trigonal ordered In₀.₅Ga₀.₅S₀.₂₅Se₀.₇₅ (space group P3m1, #156)
functional: PBE+D3(BJ)
calculated band gap: 0.42 eV

hexagonal PtMg₂ (space group P6₂22, #180), biaxially strained by +2% in the (101̄0) plane
functional: r2SCAN
calculated band gap: 0.00 eV

Pb2ZnF6 (space group I4/mmm)
functional: HSE06@PBE
calculated band gap: 5.60 eV

SnHfS₂Se₂, ultrathin sheet, εyy = +2%, other strain components zero, y in-plane and ⊥ shortest lattice vector
functional: PBE
calculated band gap: 0.00 eV

orthorhombic GaB₃N₂P₂ (space group Amm2, #38)
functional: PW91
calculated band gap: 0.00 eV

orthorhombic ordered Hf₀.₂₅Zr₀.₂₅Ti₀.₅GeSi (space group C222, #21), uniaxial strain ε = +1.5% along [010]
functional: r2SCAN
calculated band gap: 0.00 eV

Al2AsSb (space group P-4m2)
functional: GW (G0W0 from PBE)
calculated band gap: 1.21 eV

tetragonal RbTlH₂ (space group P4/mmm, #123), at the lattice parameters of CsRbH₂
functional: WC+SOC
calculated band gap: 0.23 eV

monoclinic NbTaO₅ (space group Pm, #6), uniaxial strain ε = +2% along [100]
functional: HSE06@PBE
calculated band gap: 3.79 eV

HfZr3Si8 (space group Amm2), on the lattice of HfTi3Si8
functional: optB88-vdW
calculated band gap: 0.00 eV

monoclinic Zn₂MgS₃ (space group Cc, #9), [001], [010] shear strain component = +1.8%
functional: PBEsol
calculated band gap: 2.42 eV

orthorhombic ordered Sn₀.₅Ge₀.₅O₂ (space group Cmmm, #65), P = 5 GPa
functional: HSE06@PBE
calculated band gap: 3.08 eV

YAlSe3 (space group R-3c)
functional: HSE06@PBE
calculated band gap: 1.55 eV

α-Si₃N₄ (space group P31c, #159), biaxially strained by +2.4% in the (0001) plane
functional: PBE0@PBE
calculated band gap: 6.32 eV
expt.: unstrained Si3N4 (P31c): optical gap 5.6 eV (powder, diffuse reflectance edge)

SnHgSe2 (space group P-4m2)
functional: RPBE
calculated band gap: 0.00 eV

orthorhombic ordered SnS₀.₅Se₀.₅ (space group Pmc2₁, #26)
functional: HSE06
calculated band gap: 0.98 eV